Calculated properties

| formula | symmetry | method | result | lab value |
|---|---|---|---|---|
| In2MnNiO6 | P2_1/c, no. 14 | r2SCAN+U | mh* (∥ b) 1.0 m₀; mh at 14° to [100] 1.3 m₀; valence-band hole effective mass at an angle of 14° to the reciprocal axis c* 11 m₀ | - |
| IrMnZr2 | P4/mmm, no. 123 | r2SCAN meta-GGA | R(450 nm) 46 %; R(550 nm) 53 %; R(633 nm) 58 %; R(650 nm) 58 % | - |
| V2PdTe4 | I4_1/amd, no. 141 | r2SCAN+rVV10 | magnetization M 0.00 μ_B/atom | - |
| CdBa2Si2O7 | P-42_1m, no. 113 | r2SCAN meta-GGA | 2p orbital population per O atom (occupied states) 5.3; occupied O 2p band centre relative to the VBM -2.06 eV | - |
| cuprite (Cu2O) | - | r2SCAN meta-GGA | pressure coefficient of the band gap dE_g/dP 18.3 meV/GPa; theoretical change in band gap per unit volumetric strain -2.33 eV; theoretical change in the smallest direct energy gap per unit volumetric strain -2.33 eV; bulk modulus B 127 GPa | bulk modulus = 110 GPa (cuprite, low-temperature limit) |
| CaNa4Si2Se6 | C2, no. 5 | r2SCAN meta-GGA | pressure coefficient of the band gap dE_g/dP 32.7 meV/GPa; theoretical change in band gap per unit volumetric strain -0.91 eV; theoretical change in the smallest direct energy gap per unit volumetric strain -1.20 eV; bulk modulus B 27.7 GPa | - |
| A-type Ce2O3 | - | r2SCAN+U | cell volume per atom 15.9 Å3/atom | Ce2O3 (P321): volume = 15.80 Å³/atom (diffraction) |
| Rh5CsTe8 | C2/m, no. 12 | r2SCAN+rVV10 | average Cs Bader charge 0.76 e; average Rh Bader charge -0.15 e; average Te Bader charge 0.00 e | - |